Computed values

When Y4P2S3 (space group P-43m, no. 215) is calculated with HSE06, the theoretical VBM–CBM gap is 0.90 eV. We ran HSE06 on CaMgTe2 (space group P3m1, no. 156) and found that its theoretical VBM–CBM gap is 3.12 eV. We ran PBE on InAlO3 (space group R32) and found that its theoretical VBM–CBM gap is 2.32 eV. Experimentally, PbS (Fm-3m) has a band gap of 0.4 eV (298 K). We ran LAK on galena (PbS) (space group Fm-3m, no. 225) and found that its theoretical VBM–CBM gap is 1.13 eV. Measurements on bulk AgCl (rock-salt, Fm-3m) find a band gap of 3.3 eV (indirect). When a (10-10) slab of AgCl (space group P63mc, no. 186) (3.6 Å film) is calculated with HSE06@PBE, the theoretical VBM–CBM gap is 3.30 eV. When a (1 1 0) slab of Sc4AlN5 (space group I4/mmm, no. 139) (6.7 Å film) is calculated with LDA, the theoretical VBM–CBM gap is 0.42 eV. When Sn3PbSe4 (space group Pm-3m, no. 221) is calculated with PBE0 (remark: doubtful: the run may have ended in a false, metastable or unconverged electronic or spin state), the theoretical VBM–CBM gap is 0.00 eV. In the lab, bulk GaP (F-43m) shows a band gap of 2.26 eV (300 K). We ran PBE on a (1 1 0) slab of zinc-blende GaP (7.8 Å film) and found that its theoretical VBM–CBM gap is 1.29 eV. We ran HSE06 on the (11-20) surface of In2GaAs3 (space group P3m1) (6.4 Å film) and found that its theoretical VBM–CBM gap is 1.06 eV. We ran r²SCAN on a nanosheet of HfSe2 and found that its theoretical VBM–CBM gap is 1.18 eV. When a (11-20) slab of InBP2 (space group P3m1, no. 156) (7.3 Å film) is calculated with PBE, the theoretical VBM–CBM gap is 0.61 eV. As measured, bulk Li2ZrO3 (C2/c) has a smallest direct gap of 5.5 eV (powder, UV-vis diffuse reflectance). We ran r²SCAN on a (0 1 0) slab of m-Li2ZrO3 (13.6 Å film) and found that its theoretical VBM–CBM gap is 3.38 eV. When In6WO12 (space group R-3, no. 148) is calculated with PBE0, the theoretical VBM–CBM gap is 4.40 eV. When AgCu3O2 (space group R-3m, no. 166) is calculated with PBEsol+U+D3, the theoretical VBM–CBM gap is 0.66 eV. Experiment gives LaSO (Cmce) an optical gap of 2.56 eV (the onset of absorption within the sulphur pairs, at an unstated temperature, by diffuse reflectance, on a powder). We ran r²SCAN on LaSO (space group Cmce) and found that its theoretical VBM–CBM gap is 1.87 eV. When a nanosheet of MoSSe is calculated with HSE06@PBE, the theoretical VBM–CBM gap is 2.21 eV. When a (11-20) slab of ZnSiN2 (space group R3m, no. 160) (6.1 Å film) is calculated with HSE06@PBE, the theoretical VBM–CBM gap is 2.85 eV. Experiment gives SnSSe (alloy, P-3m1) a band gap of 1.59 eV (nanostructure, diffuse reflectance). We ran PBE+D3(BJ) on SnSSe (space group Cm, no. 8) and found that its theoretical VBM–CBM gap is 0.64 eV. We ran HSE06@PBE on Al3P2As (space group Imm2, no. 44) and found that its theoretical VBM–CBM gap is 2.19 eV. When a (010)-oriented film of PtNiSi2 (about 12 Å thick (on the ordered crystal's own axes), with Co for the outermost Pt) is calculated with PBE, the theoretical VBM–CBM gap is 0.00 eV. When the (11-20) surface of CdHgSeTe (space group P3m1) (9.1 Å film) is calculated with PBEsol+D3(BJ), the theoretical VBM–CBM gap is 1.28 eV. In the lab, bulk SrPd2P2 (ThCr2Si2 type, I4/mmm) shows a band gap of 0 eV (a metal, no gap). When the (100) surface of SrPd2P2 (space group I4/mmm) (6.3 Å film) is calculated with PBEsol, the theoretical VBM–CBM gap is 0.00 eV. We ran PW91 on K4ZnP2 (space group R-3m, no. 166) and found that its theoretical VBM–CBM gap is 0.96 eV. When TaSnTe4 (space group P2/m) is calculated with vdW-DF-cx, the theoretical VBM–CBM gap is 0.00 eV.